Computed values

With PET-OMAD-S (machine-learned potential), we obtain for InAl3N2As2 in No. 156 a bulk modulus of 94 GPa.
Calculations on MgZn3Se2Te2 in No. 156 with DFT (PBEsol) yield a bulk modulus of 51 GPa.
Calculations on HfPd6Cd in No. 123 with DFT (PBEsol) yield a bulk modulus of 180 GPa.
Calculations on TiZrV2Si2 in No. 107 with DFT (PBEsol) yield a bulk modulus of 166 GPa.
With PET-OMat-S (machine-learned potential), we obtain for CdHgVO4 in Cm a bulk modulus of 94 GPa.
Calculations on In2AgSn2 in No. 156 with DFT (PBEsol) yield a bulk modulus of 52 GPa.
With DFT (PBEsol), we obtain for CuInTeS in No. 9 a bulk modulus of 61 GPa.
Calculations on ZnZr2Sn in No. 139 with MACE-MPA-0 (machine-learned potential) yield a bulk modulus of 93 GPa.
Calculations on Rb2InBiI6 in No. 146 with HSE06 hybrid DFT yield a bulk modulus of 11 GPa.
With DFT (PBEsol), we obtain for RbNaSe in No. 129 a bulk modulus of 21 GPa.
With PET-OMAD-S (machine-learned potential), we obtain for TaW2Nb in F-43m a bulk modulus of 226 GPa.
With MACE-MPA-0 (machine-learned potential), we obtain for Hg2Mg3S3Te2 in No. 160 a bulk modulus of 41 GPa.
With DFT (PBEsol), we obtain for CdSc2SeTe3 in No. 1 a bulk modulus of 20 GPa.
Calculations on CsRb3Tl2Ag2Te4 in Pm with PET-OMat-S (machine-learned potential) yield a bulk modulus of 15 GPa.
With PET-OMat-S (machine-learned potential), we obtain for CdInPTe in No. 160 a bulk modulus of 43 GPa.
Calculations on CoCu4Sn in No. 216 with PET-OMat-S (machine-learned potential) (remark: not the ground state) yield a bulk modulus of 117 GPa.
With PET-OMat-S (machine-learned potential), we obtain for InGa3VSb5 in R3m a bulk modulus of 43 GPa.
With DFT (PBEsol), we obtain for RbSrCO3F in No. 187 a bulk modulus of 49 GPa.
Calculations on Na2O in No. 225 with DFT-LDA yield a bulk modulus of 58 GPa. Experimentally, Na2O (Fm-3m) has a bulk modulus of 55.6 GPa (synchrotron powder X-ray diffraction in a diamond anvil cell).
With MACE-MPA-0 (machine-learned potential), we obtain for Ru2Ir3Ag in No. 123 a bulk modulus of 255 GPa.
With MACE-MPA-0 (machine-learned potential), we obtain for Ag2TiSe3 in No. 44 a bulk modulus of 38 GPa.
Calculations on YMnPb in No. 194 with HSE06 hybrid DFT yield a bulk modulus of 59 GPa.
With DFT (PBEsol), we obtain for AlFeO3 in No. 38 (remark: not the ground state; doubtful) a bulk modulus of 156 GPa.
With DFT (PBEsol), we obtain for Ba6ZrSe6S2 in No. 139 a bulk modulus of 39 GPa.
Calculations on SnSi3CGe3 in No. 25 with PET-MAD-S 1.6 (machine-learned potential) yield a bulk modulus of 88 GPa.
Calculations on TaNb3Ni4Ga4 in P-43m with DFT (PBEsol) yield a bulk modulus of 176 GPa.
Calculations on Ag4Cd2Si2Se7S in No. 6 with DFT (PBEsol) yield a bulk modulus of 56 GPa.
Calculations on MgTlO6Br in No. 149 with MACE-MPA-0 (machine-learned potential) yield a bulk modulus of 109 GPa.
Calculations on MgPdGa in No. 187 with PET-OMat-S (machine-learned potential) yield a bulk modulus of 88 GPa.
Calculations on Hf3TiCN3 in No. 156 with DFT (PBEsol) yield a bulk modulus of 265 GPa.
With DFT (PBEsol), we obtain for LuInW2O8 in No. 164 a bulk modulus of 35 GPa.
Calculations on Sc3InS in No. 221 with DFT (PBEsol) yield a bulk modulus of 83 GPa.